DFT results

Formula  Space group  System  Functional  Remark  Theoretical band gap [eV]  experiment
MoPt  -  (001) film, about 10 Å thick ({10-10} on the underlying hexagonal axes)  optB86b-vdW  -  0.0  -
AlInYN₃  Imm2  -  DFT-PBE  -  1.2  -
rock-salt BaSe  Fm-3m  (001) surface, 10.0 Å film  PBE0@PBE  -  3.6  bulk BaSe (Fm-3m): band gap 3.6 eV
HgCd₂Mg₂TeSe₄  C2  (100) facet, 14.5-Å-thick slab  optB88-vdW  doubtful: the cells may differ in a second way, such as a distortion that only some of them made, so their differences needn't come from the stated change  0.9  -
Ga₆PN₅  P31m  -  HSE06@PBE  -  2.4  -
alpha-cristobalite-like carbon dioxide  -  -  DFT-HSE06  -  8.9  -
Sn₂Pb₂Rb₂O₇  P3̄  -  PBE0@PBE  -  4.6  -
ordered Al₀.₂₅Ga₀.₇₅N  Cm  -  DFT-PBE  -  2.5  Al0.25Ga0.75N (alloy, amorphous): optical gap 4.1 eV (film, from transmission cutoff near 300 nm, UV-visible transmission)
W₂VCN₂  Amm2  (010) facet, 5.7-Å-thick slab  r²SCAN+rVV10  -  0.0  -
cadmium gallate spinel  -  -  PBE0@PBE  -  4.0  band gap 3.5 eV (powder, diffuse reflectance)
cesium iodide  -  slab cut parallel to the (001) plane, ~8 Å thick, outermost Cs replaced by Tl  DFT-PBE  -  3.0  -
InAlSc₂O₆  R3  -  DFT-HSE06  -  5.5  -
t-zirconium oxide  -  (100) facet, 9.0-Å-thick slab  HSE06@PBE  -  4.7  bulk ZrO2 (tetragonal, P42/nmc): band gap 5.8 eV
AlIn₂Sb₃  P3m1  (112̄0) facet, 9.1-Å-thick slab  PBE0@PBE  -  1.9  -
rock-salt zirconium mononitride  -  (001) facet, 4.6-Å-thick slab  DFT-PBEsol  -  0.0  bulk ZrN (Fm-3m): band gap 0 eV (a metal, no gap)
cotunnite-type CaH2  Pnma  -  PBEsol+D3(BJ)  -  2.8  -